First-principles data

rev-vdW-DF2 run on GeSb2Te4 (GST124), atomically thin sheet (remark: doubtful) finished: electron affinity χ = 4.9 eV
PBE run on cubic Sr2NiMoO6 (strontium nickel molybdate) (space group Fm-3m), at p = 4.5 GPa (remark: doubtful) finished: computed VBM–CBM gap = 0.8 eV; vs expt.: Sr2NiMoO6 (I4/m): band gap = 2.1 eV (nanostructure, optical absorption)
PET-OMat-S (machine-learned potential) run on monoclinic W2TaSi6 (space group C2/m) finished: formation energy = -0.4 eV/atom
PBEsol run on monoclinic V3Bi3N8 (space group Pm) (remark: doubtful: it includes the strain energy of another functional's geometry) finished: formation energy = -0.2 eV/atom
LDA run on BaPbHf2O6 (space group P4/mmm) (remark: doubtful) finished: hole effective mass mh* harmonically averaged over directions = 1.510 m₀
PBEsol run on orthorhombic MnCrSb2 (space group Pnnm) finished: net spin moment = 1.3 μB per atom
vdW-DF-C09 run on MoSeTe (space group Pm), +1.6% biaxial strain in the (001) plane, other dimensions held finished: hole effective mass mh* harmonically averaged over directions = 1.319 m₀, strain energy = 6.350 meV per atom, average in-plane normal stress (+ tensile, − compressive) = 2.672 GPa
PBE run on Pt3Pd5Si8 (space group Cm) finished: cell volume per atom = 15 Å³/atom
PET-OMat-S+D3(BJ) (machine-learned potential) run on trigonal Al8Te2Se3S3 (space group P3m1) finished: Hill-averaged shear modulus GH = 19.41 GPa, Young's modulus E in the Hill approximation = 48.19 GPa, elastic stiffness c11 = 91.12 GPa, elastic stiffness c12 = 21.67 GPa, elastic stiffness c13 = 9.97 GPa, elastic stiffness c33 = 39.81 GPa
r2SCAN run on InGa2Al3N6 (space group P3m1), -2.4% biaxial strain in the (10-10) plane (remark: without LO-TO splitting) finished: maximum zone-center phonon frequency (no LO-TO splitting) = 872 cm⁻¹
rev-vdW-DF2 run on ordered Sn0.5Ge0.5Se, atomically thin sheet, +3% in-plane biaxial strain finished: ionization energy = 5.2 eV
HSE06 run on trigonal B3NP2 (space group P3m1) finished: computed smallest valence-to-conduction band gap at the same k-point = 1.995 eV
LDA run on β-copper(I) tetraiodomercurate(II) (remark: doubtful: the gap is so narrow that the bands may be inverted) finished: effective mass of electrons = 0.11 m₀
PBEsol run on cubic ordered Si0.25Ge0.75C (space group P-43m), -3% isotropic strain within the (111) plane (remark: without LO-TO splitting) finished: maximum zone-center phonon frequency (no LO-TO splitting) = 836 cm⁻¹
HSE06@PBE run on Sr2AgGaO4 (space group P4/mmm), +1.5% shear strain between [110] and [001] finished: computed smallest valence-to-conduction band gap at the same k-point = 3.249 eV
rev-vdW-DF2 run on cubic WS3 (tungsten trisulfide) (space group Pm-3m), -2.4% isotropic strain within the (111) plane finished: cell volume per atom = 25 Å³/atom